DFT results

According to LAK, GaIrTh (space group P-62m) (remark: doubtful: it includes the strain energy of another functional's geometry) has an E_form of -1.05 eV atom⁻¹.
At the PET-OMat-S (machine-learned potential) level, MnO (space group R-3m) ((0001) biaxial strain, ε = -1%) shows a volume per atom of 11.4 A^3/atom. In the lab, unstrained MnO (Fm-3m) shows a volume of 10.99 Å³/atom (diffraction).
At the DFT (r2SCAN) level, Y3BiO4Se2 (space group Amm2) (+0.5% biaxial strain in the (010) plane) (remark: doubtful: the k-points may have missed a band edge, or a crossing of bands) shows a hole effective mass (harmonic mean over directions) of 0.737 mₑ.
According to GFN1-xTB (tight binding), PbMo6Se4S4 (space group P-1) ((001) biaxial strain, ε = +1%) (remark: doubtful: the average over energy may be far from the value at the Fermi level itself, and can even change the other way) has an average DOS within approximately ±0.4 eV of the Fermi level of 0.629 states/eV per atom.
At the r2SCAN+rVV10 level, Sn2SrPbO6 (space group P-6m2) (P = 6 GPa) shows a theoretical smallest direct gap of 3.274 eV.
According to SevenNet-0 (machine-learned potential), Ti2AlRuO6 (space group R3) has a volume per atom of 10.0 A^3/atom.
According to Tersoff (force field), ordered Si0.125Ge0.875 (space group P3m1) (-1.5% axial strain in the [0001] direction) (remark: without LO-TO splitting) has an ω_max(Γ) of 434 cm-1.
According to WC, PbCdTi2 (space group Pmmm) ((001) biaxial strain, ε = -1.5%) has a volume per atom of 18.9 A^3/atom.
At the DFT (PBEsol) level, AlLaCaO4 (space group I4mm) (remark: without LO-TO splitting) shows an ω_max(Γ) of 730 cm-1.
According to DFT (PBE), LuMn4Al8 (space group I4/mmm) (at 8 GPa) has an average DOS within approximately ±0.4 eV of the Fermi level of 0.599 states/eV per atom.
At the DFT (PBEsol) level, a sheet of ZrSnS4 shows an ionization potential of 6.50 eV.
According to DFT (PBE), HfBaO2 (space group R3m) (remark: doubtful) has an average DOS within approximately ±0.2 eV of the Fermi level of 0.235 states/eV per atom.
According to DFT (PBEsol), Cu2PdSn (space group P21/m) (+0.5% biaxial strain in the (001) plane) has an average DOS within approximately ±0.2 eV of the Fermi level of 0.351 states/eV per atom, a total energy per atom referenced to zero strain of 0.335 meV/atom and an avg. in-plane stress (+ = tension) of 0.873 GPa.
According to DFT (PBEsol), PtAu (space group R-3m) has a volume per atom of 16.1 A^3/atom.
At the rVV10 level, LuSiGeNbO8 (space group I-4m2) (P = 8 GPa) shows a volume per atom of 11.2 A^3/atom.
According to DFT (PBEsol), TiMgO3 (space group C2/c) (remark: doubtful) has a me* of 3.32 mₑ.
According to MACE-MPA-0 (machine-learned potential), tetragonal WSi2 (space group I4/mmm) ((001) biaxial strain, ε = +1%) has a total energy per atom referenced to zero strain of 5.546 meV/atom and an avg. in-plane stress (+ = tension) of 6.466 GPa.
According to DFT (r2SCAN), zircon-type VTmO4 (+2% axial strain in the [110] direction) has a net magnetization of 0.33 Bohr magnetons per atom.
At the PET-OMAD-S (machine-learned potential) level, RhPtPb4 (space group I422) (+2.25% shear strain between [001] and [110]) shows a total energy per atom referenced to zero strain of 0.628 meV/atom and a shear stress of 0.406 GPa.
At the DFT (PBEsol) level, Au4InAs (space group F-43m) shows a lattice parameter a of 7.761 Å, a ρ_calc of 13.89 g/cm^3 and a nearest-neighbor distance averaged over all atoms of 2.901 Å.
According to rev-vdW-DF2, Ge2SbGaTe5 (space group P3m1) has an average DOS within approximately ±0.2 eV of the Fermi level of 0.304 states/eV per atom.
According to DFT (PBE), SnMnN2 (space group C2/m) ((010) biaxial strain, ε = +2.4%) has a net magnetization of 0.00 Bohr magnetons per atom.
At the DFT (PBEsol) level, Bi3Th5 (space group P6_3/mcm) shows an average DOS within approximately ±0.4 eV of the Fermi level of 1.216 states/eV per atom.
According to PBE+D3(BJ), a sheet of Sn3S4Se2 (+1.5% uniaxial strain in its plane, at right angles to a shortest lattice vector) has a theoretical bandgap of 0.91 eV.
According to DFT (PBE), VZr2HfN4 (space group Pmm2) (+1.2% axial strain in the [010] direction) has a volume per atom of 11.5 A^3/atom.
At the DFT (PBEsol) level, CuCoMn2Ge2 (space group P-6m2) shows a net magnetization of 0.87 Bohr magnetons per atom.
According to DFT-LDA, corundum-type Ga2O3 has an E_form of -2.19 eV atom⁻¹. Measurements on Ga2O3 (β, monoclinic, C2/m) find a formation enthalpy of -1089.1 kJ/mol, or -2.2576 eV/atom.
At the DFT-LDA level, InScO3 (space group R3c) ((0001) biaxial strain, ε = -4.5%) shows a theoretical bandgap of 3.00 eV.
At the HSE06@PBE level, BaS3 (space group P-42_1m) shows a theoretical smallest direct gap of 2.405 eV. When BaS3 (P-421m) is measured, the optical gap is 2.6 eV (give or take 0.1, at room temperature, from a Tauc plot of transmittance, on a polycrystalline film).
At the DFT (PBEsol) level, GaIn3Te2Se2 (space group C2) ((010) biaxial strain, ε = +0.75%) shows a lattice parameter a of 10.61 Å, a lattice parameter b of 8.122 Å, a unit-cell parameter c of 6.720 Å, a ρ_calc of 6.123 g/cm^3, a nearest-neighbor distance averaged over all atoms of 2.735 Å and a min. Ga–1NN distance of 2.450 Å.
According to PW91, GaZnScO4 (space group R3m) (in the ScZnAlO4 lattice) has a theoretical bandgap of 2.64 eV.
According to DFT (PBEsol), Al5HfCaSb5 (space group Cm) ((010) plane strained biaxially by +1%, remaining dimensions unchanged) has a nearest-neighbor distance averaged over all atoms of 2.821 Å, a min. Sb–1NN distance of 2.699 Å and a maximum first-shell Sb–neighbour separation r_max of 3.684 Å.